Calculated properties

crystal; symmetry; case; method; calculated smallest direct gap [eV]; experiment
hexagonal AlB₅As₆; P6̄m2; -; HSE06 hybrid DFT; 0.969; -
β-AgAlO₂; -; (010) biaxial strain, ε∥ = +2.4%, ε⊥ = 0; HSE06@PBE; 2.515; -
tetragonal yttrium scandium gallium nitride (Y₂Sc₅GaN₈); P4/mmm; +1% (001) biaxial strain; HSE06 hybrid DFT; 1.140; -
hexagonal scandium yttrium aluminum oxide (Sc₂YAlO₆); P6̄m2; at 16 GPa; DFT-LDA; 3.493; -
monoclinic indium gallium aluminum nitride (InGaAlN₃); Cm; -; PBE0@PBE; 3.050; -
Ba3ZrTi2O9; Pmm2; -; DFT-LDA; 2.474; -
rhombohedral InScGaAlS₆; R3; -; DFT (PBEsol); 1.746; -
WMo3O12; Pm; +4.5% biaxial strain in the (001) plane; DFT (PBE); 2.581; -
gamma-InSe; -; -; PBE+D3+SOC; 0.273; smallest direct gap 1.35 eV (rhombohedral)
orthorhombic Ge₂N₂O; Imm2; -3% [010] uniaxial strain; HSE06@PBE; 4.427; -
orthorhombic zirconium tin oxide (ZrSnO₄); Cmmm; -2% (010) biaxial strain; HSE06 hybrid DFT; 4.190; -
2H β-GaSe; -; -0.8% (0001) biaxial strain; HSEsol; 1.843; unstrained GaSe (P63/mmc): smallest direct gap 1.97 eV (powder, diffuse reflectance)
orthorhombic GeSiO₄; Cmmm; constrained to the SnSiO₄ lattice; PW91; 1.138; -
Ga5AlP4As2; P3m1; -; DFT (PBEsol); 0.881; -
SrGa2Se4; Cccm; -1.2% biaxial strain in the (010) plane; HSE06@PBE; 2.801; -
Cd3S2Se; P3m1; at 3 GPa; HSE06 hybrid DFT; 1.549; -
trigonal sodium lithium hydride (NaLi₂H₃); P3̄m1; -2% [112̄0] uniaxial strain; GW (G0W0 from PBE); 5.844; -
α-rhombohedral B; -; +1.5% [11̄00] uniaxial strain; HSE06@PBE; 2.602; B (amorphous): smallest direct gap 1.38 eV (film, from spectral dependence of imaginary permittivity, optical constants)
tetragonal potassium sodium gold oxide (KNa₂AuO₂); I4mm; -; r2SCAN meta-GGA; 2.705; -
1T-SnSSe; -; -; GW (G0W0 from PBEsol); 1.776; -
AgGaTe2; I-42d; -; HSE06@PBE; 1.112; band gap 1.35 eV (chalcopyrite)
triclinic InAl₂GaP₃Sb; P1; -; SCAN; 0.962; -
Sb₂STe₂; -; two-dimensional crystal; DFT (PBEsol); 0.856; -
trigonal Li₂NbOF₅; P3₁; -; DFT (PBE); 4.264; -
monoclinic GeSi₂N₄; Cc; -; PBE0@PBE; 5.821; -
monoclinic SnSi₄Ge₅; Cm; -; HSE06 hybrid DFT; 1.217; -
monoclinic Sb₂SeTe₂; C2/m; +1.5% (001) biaxial strain; HSE03; 0.236; unstrained Sb2SeTe2 (alloy, R-3m): band gap 0.38 eV (4.2 K, infrared transmission)
tetragonal scandium gallium aluminum nitride (ScGaAl₂N₄); P4̄2m; +1.6% (001) biaxial strain; B3LYP; 5.068; -
monoclinic Ca₄IBr₇; Cm; -; PBE0; 5.934; -
PbF4; I4/mmm; at 4 GPa; HSEsol; 3.884; -
trigonal W₂S₃Se; P3̄m1; P3̄m1 ordering, 20% unlike pairs; BLYP; 1.185; -
hexagonal Mg₄AsBr₅; P6̄2m; -; DFT (PBEsol); 1.916; -